Computed values

HISS predicts that monoclinic MgHg3SeTe2S (space group Pm, No. 6) has a calculated E_g (direct) of 0.439 eV and an orientationally averaged effective hole mass (harmonic average) of 0.181 m_0.
DFT-HSE06 predicts that tetragonal ScGaAlN3 (space group I4mm, No. 107) (+4.5% biaxial (110) strain at constant perpendicular cell length) has a calculated E_g (direct) of 2.083 eV, an E(ε) − E(0) of 56.34 meV/atom and an average in-plane stress (σ_xx + σ_yy)/2 (tensile > 0) of 17.84 GPa.
HSE06+D3 gives trigonal boron monosulfide (space group P-3m1, No. 164) (fixed BSe cell) a calculated E_g (direct) of 3.711 eV.
DFT-HSE06 gives tetragonal SiGe9 (space group I-4m2, No. 119) (+1.6% axial strain in the [110] direction) a calculated E_g (direct) of 0.881 eV, an E(ε) − E(0) of 1.982 meV/atom and a σ (uniaxial, tension positive) of 1.762 GPa.
DFT-r2SCAN gives Li2NaInCl6 (space group R3) (-2.4% biaxial strain in the (10-10) plane) a calculated E_g (direct) of 4.343 eV.
DFT-HSE06 gives tetragonal RbKCaH4 (space group I4mm, No. 107) (under +5.4% shear between [001] and [100]) a calculated E_g (direct) of 4.478 eV, an E(ε) − E(0) of 2.267 meV/atom and a shear stress component of 0.654 GPa.
DFT-HSE06 predicts that GaSb (space group R-3m) (-1% uniaxial strain along [0001]) has a calculated E_g (direct) of 0.821 eV. Measurements on unstrained GaSb (zinc blende, F-43m) find a band gap of 0.72 eV (300 K, optical absorption).
MS1 predicts that triclinic Ti4S7O (space group P1, No. 1) (remark: doubtful: the gap is so narrow that the bands may be crossed or inverted) has a calculated E_g (direct) of 0.618 eV.
GLLB-SC gives rock salt gallium(III) nitride (space group Fm-3m, No. 225) a calculated E_g (direct) of 3.289 eV. In experiments on GaN (P63mc), the band gap is 3.39 eV (300 K).
r²SCAN+rVV10 gives tetragonal BSi2As (space group I-42d, No. 122) (-1.5% equibiaxial strain in (001)) a calculated E_g (direct) of 0.231 eV.
GAM predicts that cubic aluminium arsenide (space group Pa-3, No. 205) (fixed GaAs cell) has a calculated E_g (direct) of 0.189 eV. In experiments on unstrained AlAs (F-43m), the smallest direct gap is 3.0 eV (300 K).
DFT-HSE06 predicts that tetragonal Sn2Zn3Te5 (space group I-4m2, No. 119) has a calculated E_g (direct) of 1.169 eV.
DFT-r2SCAN gives InAlO3 (space group R3m) (+1.5% uniaxial strain along [11-20]) a calculated E_g (direct) of 3.079 eV.
CAM-B3LYP gives orthorhombic InGa3NP2As (space group Pmm2, No. 25) (-1.5% equibiaxial strain in (001)) a calculated E_g (direct) of 3.217 eV.
ωB97X predicts that orthorhombic Al2NP (space group Pmc21, No. 26) (-3% equibiaxial strain in (010)) has a calculated E_g (direct) of 6.277 eV.
DFT-PBEsol gives trigonal KLaSe2 (space group P-3m1, No. 164) a calculated E_g (direct) of 2.534 eV.
DFT-HSE06 predicts that orthorhombic Al3AsSb2 (space group Imm2, No. 44) has a calculated E_g (direct) of 1.790 eV.
DFT-r2SCAN gives orthorhombic bismuth orthoniobate (space group Cmc21, No. 36) a calculated E_g (direct) of 3.149 eV. In the lab, BiNbO4 (P-1) shows a band gap of 3.36 eV (powder, diffuse reflectance).
PBE0 predicts that tetragonal SrAgSCl (space group P4/nmm, No. 129) has a calculated E_g (direct) of 2.905 eV.
DFT-HSE06 gives orthorhombic strontium indium oxide (space group Ama2, No. 40) a calculated E_g (direct) of 2.827 eV. In the lab, SrIn2O4 (orthorhombic, Pnma) shows a band gap of 3.67 eV (powder, diffuse reflectance).
evGW@r²SCAN gives orthorhombic HfSH2 (space group Pmn21, No. 31) a calculated E_g (direct) of 1.020 eV.
DFT-HSE06 gives tetragonal strontium selenate (space group I41/a, No. 88) (-1.5% equibiaxial strain in (001)) a calculated E_g (direct) of 6.005 eV.
DFT-HSE06 predicts that hexagonal RbAlSi (space group P-6m2, No. 187) has a calculated E_g (direct) of 1.152 eV.
r²SCAN+D3(BJ) gives CuAu-ordered copper aluminium diselenide ([110] axis strained by +1.6%, remaining dimensions unchanged) a calculated E_g (direct) of 1.494 eV. In experiments on unstrained CuAlSe2 (chalcopyrite, I-42d), the band gap is 2.67 eV (298 K).